Computed values

compound & space group & system & functional & remark & result & experiment \\
\hline
HfTiCu & Cmmm & - & PBEsol & - & average volume per atom 16.5 Å^3/atom & - \\
Ag$_{2}$CdSiS$_{2}$Se$_{2}$ & C2 & - & HSE06 & - & theoretical smallest valence-to-conduction band gap at the same k-point 1.873 eV; orientationally averaged effective hole mass (harmonic average) 1.002 m0 & - \\
AgAu$_{5}$In$_{4}$Sb$_{4}$ & P$\bar{1}$ & biaxial ε$_{∥}$ = +0.5%, (100) plane & r2SCAN & - & d$_{max}$ from In to its first coordination shell 2.913 angstrom; (100) out-of-plane strain -0.494 % & - \\
Cs$_{2}$KRbSe$_{6}$ & Cm & - & LDA & - & orientationally averaged effective hole mass (harmonic average) 2.135 m0 & - \\
Sc$_{2}$SeO$_{5}$ & Aem2 & - & r2SCAN+D3(BJ) & doubtful & orientationally averaged effective hole mass (harmonic average) 2.462 m0 & - \\
CaIr$_{2}$Pb$_{7}$ & I4/mmm & cell parameters taken from CaIr$_{2}$In$_{7}$ & PBEsol & - & DOS near E$_{F}$ (about ±0.2 eV) 0.425 states/eV per atom & - \\
corundum-type In$_{2}$O$_{3}$ & - & under +4.5% shear between [1$\bar{1}$00] and [11$\bar{2}$0] & DD-RSH-CAM & - & theoretical smallest valence-to-conduction band gap at the same k-point 3.520 eV & unstrained In2O3 (cubic bixbyite, Ia-3): band gap = 2.9 eV \\
Cu$_{2}$HgSnS$_{4}$ & Ama2 & - & SCAN+rVV10 & doubtful: it includes the strain energy of another functional's geometry & ΔE vs. I$\bar{4}$2m order 70.25 meV per atom & - \\
Ir$_{3}$CuAl$_{4}$ & Pmmm & - & r2SCAN & - & average volume per atom 13.4 Å^3/atom & - \\
K2NiF4-type Ba$_{2}$ZrO$_{4}$ & - & under +1.5% shear between [001] and [100] & vdW-DF2 & - & strain energy 0.570 meV per atom; shear component of the stress tensor 0.682 GPa & - \\
TiFe$_{3}$PtNi & Amm2 & - & MACE-MPA-0 (machine-learned potential) & - & average volume per atom 13.0 Å^3/atom & - \\
CB$_{4}$Cl$_{6}$O & R3m & at 1 gigapascals & GLLB-SC & - & m$_{e}$* 3.59 m0 & - \\
Mg$_{2}$Ga$_{2}$Sn$_{3}$ & P$\bar{1}$ & - & PET-MAD-S 1.6 (machine-learned potential) & doubtful & compression modulus 46 GPa & - \\
Ti$_{8}$Si$_{2}$C$_{3}$N & Cm & under +1.5% shear between [001] and [010] & HSE06 & - & theoretical bandgap energy 0.00 eV & - \\
Al$_{4}$B$_{2}$P$_{5}$Sb & P3m1 & - & rMS-RPBEl & doubtful & DOS near E$_{F}$ (about ±0.4 eV) 0.109 states/eV per atom & - \\
Hf$_{2}$OsPdP$_{2}$ & P$\bar{4}$m2 & - & PBEsol & - & elastic stiffness c33 214.4 GPa; elastic stiffness c44 64.09 GPa; VRH Poisson's ratio 0.364; polycrystalline P-wave velocity 4.643 km/s; transverse sound velocity v$_{t}$ of the polycrystalline aggregate 2.144 km/s; Θ$_{D}$ (elastic) 276.8 K & - \\